Calculated properties

formula & space group & case & functional & formation energy [eV/atom] & experimental value \\
\hline
AgMn2FeS4 & I-42m & - & DFT (r2SCAN) & -0.8 & - \\
Sc2CoIn & P4/mmm & - & DFT (r2SCAN) & -0.5 & - \\
BiCl2F & Pnma & - & r2SCAN+D4 & -1.7 & - \\
La9Ni2Sb8 & P31m & - & DFT (r2SCAN) & -1.2 & - \\
EuIn2 & P-3m1 & - & DFT (PBE) & -0.5 & - \\
LiMnPO4 & Pna21 & - & r2SCAN+U & -2.5 & - \\
AgSO4 (silver(II) sulfate) & Ibam & - & hybrid DFT (HSE06) & -0.9 & - \\
antiperovskite Sc3InN & Pm-3m & - & DFT (r2SCAN) & -1.3 & - \\
Pb2LuSbO6 & Fm-3m & - & DFT (r2SCAN) & -2.0 & - \\
LiCuO & P4/mmm & - & r2SCAN+rVV10 & -1.2 & LiCuO (I4/mmm): formation enthalpy -391.9 kJ/mol (powder, 298 K, oxide melt drop solution calorimetry) \\
AuAlS2 & P3221 & - & r2SCAN+rVV10 & -0.8 & - \\
BiNpTe & I4/mmm & - & r2SCAN+rVV10 & -1.0 & - \\
LiFeAlH6 & P6322 & - & DFT (r2SCAN) & -0.2 & - \\
TaIr2B2 & Cc & - & DFT (PBE) & -0.5 & - \\
NaScTe2 & P-3m1 & - & DFT (r2SCAN) & -1.3 & - \\
NbCoZnAl4 & P4/mmm & no spin & DFT (r2SCAN) & -0.4 & - \\